formula & symmetry & system & lab value & theory & result \\
\hline
Ag$_6$Ge$_2$O$_7$ & P2$_1$ & [001] axis strained uniaxially by +1% & Ag6Ge2O7 (P21): a = 5.371, b = 9.983, c = 16.225 Å (crystal structure determination, on the paper's own axes) & hybrid DFT (HSE06) & lattice parameter a 5.480 Å; cell parameter along the b axis 9.927 Å; c 16.67 Å; volumetric mass density 6.623 g/cm^3; mean NN distance 1.935 Å; shortest Ge–X distance (X in the first shell) 1.733 Å \\
Pt$_2$Te & P6$_3$/mmc & - & - & hybrid DFT (HSE06) & DOS within ~0.2 eV of E$_F$ 0.402 states/eV per atom \\
ordered Ge$_{0.5}$Si$_{0.5}$O$_2$ & Cmmm & - & - & DFT (r2SCAN) & ε$_s$ 12 \\
MnPtSn & F$\bar{4}$3m & at the lattice parameters of UPtSn & unstrained MnPtSn (F-43m): saturation moment per atom = 1.17 μB (ground state) & DFT (PBEsol) & net magnetic moment μ 1.4 μB/atom \\